First-principles data

- Au2Cu2InSb (I4mm): PBEsol density 11.82 g/cm³, mean distance to the nearest neighbour 2.675 Å, lattice constant a 4.059 Å, lattice constant c 12.92 Å, mean distance from the In site to its 9 nearest neighbours 2.860 Å
- V2Se8I (I422): PBE density 4.776 g/cm³, mean distance to the nearest neighbour 2.485 Å, lattice constant a 9.763 Å, lattice constant c 12.55 Å, mean distance from the V site to its 8 nearest neighbours 2.573 Å
- lead scandium antimonate (Amm2): PBEsol density 8.353 g/cm³, mean distance to the nearest neighbour 2.079 Å, lattice constant a 8.092 Å, lattice constant b 5.751 Å, lattice constant c 5.784 Å, mean distance from the Sb site to its 4 nearest neighbours 1.971 Å
- Os4CdB4Pb (Cmmm): PBE density 14.39 g/cm³, mean distance to the nearest neighbour 2.220 Å, lattice constant a 2.991 Å, lattice constant b 14.87 Å, lattice constant c 5.830 Å, mean distance from the Os site to its 6 nearest neighbours 2.281 Å
- Li2VNbO6 (R-3): PBEsol density 4.299 g/cm³, mean distance to the nearest neighbour 1.904 Å, lattice constant a 5.093 Å, lattice constant c 13.09 Å, mean distance from the V site to its 6 nearest neighbours 1.866 Å
- tantalum (Im-3m): PBEsol density 16.99 g/cm³, mean distance to the nearest neighbour 2.843 Å, lattice constant a 3.283 Å, mean distance from the Ta site to its 8 nearest neighbours 2.843 Å [experiment: density 16654 kg/m³ (bcc, 293 K), a = 3.298 Å (cI2)]
- dolomite-type SrB2SnO6: PBE density 4.357 g/cm³, mean distance to the nearest neighbour 1.575 Å, lattice constant a 5.000 Å, lattice constant c 17.11 Å, mean distance from the Sr site to its 6 nearest neighbours 2.561 Å [experiment: a = 4.941, c = 16.768 Å (diffraction)]
- InGa3Te4 (P3m1): PBE+D3(BJ) density 5.549 g/cm³, mean distance to the nearest neighbour 2.629 Å, lattice constant a 4.129 Å, lattice constant c 16.91 Å, mean distance from the Te site to its 3 nearest neighbours 2.727 Å
- ZrTa3Si4 (Pmm2): PBE density 9.318 g/cm³, mean distance to the nearest neighbour 2.662 Å, lattice constant a 3.443 Å, lattice constant b 7.895 Å, lattice constant c 4.894 Å, mean distance from the Ta site to its first shell of neighbours 2.882 Å
- AgTlSe2 (R-3m): PBEsol density 8.654 g/cm³, mean distance to the nearest neighbour 2.776 Å, lattice constant a 4.014 Å, lattice constant c 19.40 Å, shortest distance from Ag to another atom 2.723 Å
- D03 Fe3Ga: PBEsol density 8.665 g/cm³, mean distance to the nearest neighbour 2.453 Å, lattice constant a 5.666 Å, mean distance from the Ga site to its 8 nearest neighbours 2.453 Å [experiment: a = 5.812 Å]
- NdY2O4Cl (P4/mmm): PBE density 4.916 g/cm³, mean distance to the nearest neighbour 2.380 Å, lattice constant a 3.955 Å, lattice constant c 9.104 Å, mean distance from the Nd site to its 8 nearest neighbours 2.458 Å
- TiVO3 (R3c): LDA (remark: not the ground state) density 5.093 g/cm³, mean distance to the nearest neighbour 1.951 Å, lattice constant a 4.883 Å, lattice constant c 13.90 Å, mean distance from the V site to its 6 nearest neighbours 1.978 Å
- vacancy-ordered double perovskite cesium tellurium bromide: PBEsol density 4.511 g/cm³, mean distance to the nearest neighbour 2.965 Å, lattice constant a 10.87 Å, mean distance from the Br site to its first shell of neighbours 2.714 Å [experiment: a = 10.919 Å (cubic)]
- CdAl2SnO6 (P-3m1): PBE+D3(BJ) density 5.396 g/cm³, mean distance to the nearest neighbour 1.924 Å, lattice constant a 3.188 Å, lattice constant c 13.32 Å, mean distance from the Cd site to its 6 nearest neighbours 2.279 Å
- Nb3Ag (Pm-3m): PBEsol density 9.288 g/cm³, mean distance to the nearest neighbour 2.902 Å, lattice constant a 4.104 Å, mean distance from the Nb site to its 12 nearest neighbours 2.902 Å